First-principles data

Compound; Space group; Case; Method; Remark; Result; expt.
SrPtZn; Ima2; +0.8% biaxial strain in the (001) plane; GGA-PBE; -; "maximum first-shell Zn–neighbour separation r_max 2.813 Å; strain component in the direction normal to (001) -0.679 %"; -
Y-Pt-Al compound YPtAl; P-62m; lattice parameters set to YPtIn values; LDA; -; near-Fermi-level density of states (DOS, window half-width ≈ 0.2 eV) 0.706 states/eV per atom; -
ordered Ge0.25Si0.75; R3m; (0001)-plane biaxial strain: +2.4%; GFN1-xTB (tight binding); -; calculated lowest direct bandgap 0.732 eV; -
NbTaAl4; Imma; -; LDA; -; calculated bandgap 0.00 eV; -
ZrNb2WN4 (zirconium niobium tungsten nitride); Cm; -; GGA-PBE; -; heat of formation -0.91 eV/atom; -
ScGa4AlN6; P3m1; -; PET-OMAD-S (machine-learned potential); -; bulk modulus B_0 173 GPa; -
TaHf2NbGe4 (tantalum hafnium niobium germanide); Pmmm; (001)-plane biaxial strain: +1.2%; GGA-PBEsol; -; cell volume per atom 17.5 Å^3/atom; -
InGa5N4As2; Cm; -; MACE-MPA-0 (machine-learned potential); -; cell volume per atom 15.8 Å^3/atom; -
Hf2VN3 (hafnium vanadium nitride); P2/m; -; MACE-MPA-0 (machine-learned potential); without LO-TO splitting; highest-frequency Γ mode without LO–TO splitting 561 cm⁻¹; -
NiPS4; -; isolated sheet; SevenNet-0 (machine-learned potential); -; heat of formation -0.20 eV/atom; -
Au-Cu-Cd-Sn compound AuCuCd4Sn4; C2; -; GGA-PBE; -; d_avg (Cd site to first-shell neighbours) 3.294 Å; -
BN (boron nitride); P-6m2; -; rev-vdW-DF2; -; heat of formation -1.36 eV/atom; BN (hexagonal, P63/mmc): formation enthalpy -252.5 kJ/mol (298 K)
ordered W0.5Mo0.5N; Pmm2; -; GGA-PBEsol; without LO-TO splitting; highest-frequency Γ mode without LO–TO splitting 583 cm⁻¹; -
Sn2SiC; P-6m2; -; LDA; -; calculated bandgap 0.00 eV; -
InS (indium monosulfide); P-6m2; -; PET-OMat-S+D3(BJ) (machine-learned potential); -; cell volume per atom 26.2 Å^3/atom; InS (Pnnm): volume 23.29 Å³/atom (diffraction)
Co-Pd-Au compound Co21Pd6Au; P4/mmm; -; GGA-PBE; -; net magnetization 1.40 μ_B/atom; -
Pb3Hg2Se5 (lead mercury selenide); C2/m; -; WC; doubtful: the gap is so narrow that the bands may be crossed or inverted; calculated bandgap 0.03 eV; -
Co-Cu-Al compound CoCuAl5; Cm; (010)-plane biaxial strain: -1%; PET-OMat-S (machine-learned potential); -; "ΔE vs. the undeformed cell 1.322 meV atom⁻¹; mean in-plane stress σ_∥ (positive = tensile) -1.465 GPa"; -
TiSe2 (titanium diselenide); P-3m1; lattice parameters set to HfSe2 values; optB88-vdW; doubtful; near-Fermi-level density of states (DOS, window half-width ≈ 0.2 eV) 0.225 states/eV per atom; -
SnGeGaSb3Te8; Pm; +2.4% uniaxial strain along [010]; PBE+D3(BJ); -; "lattice constant a 7.171 Å; b-axis lattice constant 4.261 Å; cell parameter along the c axis 13.60 Å; ρ_calc 6.710 g/cm3; mean distance to the closest neighbouring atom 2.921 Å; d_min(Sn–first shell) 2.999 Å"; -
ZnLu2S4; -; sheet; PW91; doubtful: the smearing may have much effect on the result; conduction band minimum below the vacuum level 6.24 eV; -
Fe6GaSn; P-6m2; spins alternating (0001) planes; GGA-PBE; -; "near-Fermi-level density of states (DOS, window half-width ≈ 0.2 eV) 1.123 states/eV per atom; spin polarization ratio near the Fermi energy -0.88 %; largest local spin magnetic moment μ_spin 1.876 μB"; -
ordered TiGe0.5Si1.5; P2/c; (001)-plane biaxial strain: +2%; GGA-PBEsol; -; "near-Fermi-level density of states (DOS, window half-width ≈ 0.4 eV) 0.356 states/eV per atom; ΔE vs. the undeformed cell 11.08 meV atom⁻¹; mean in-plane stress σ_∥ (positive = tensile) 5.957 GPa"; -
ordered Fe3Ge0.5Si0.5; P4/mmm; (001) in-plane biaxial strain of +2%, no out-of-plane cell relaxation; GGA-PBEsol; -; net magnetization 1.57 μ_B/atom; -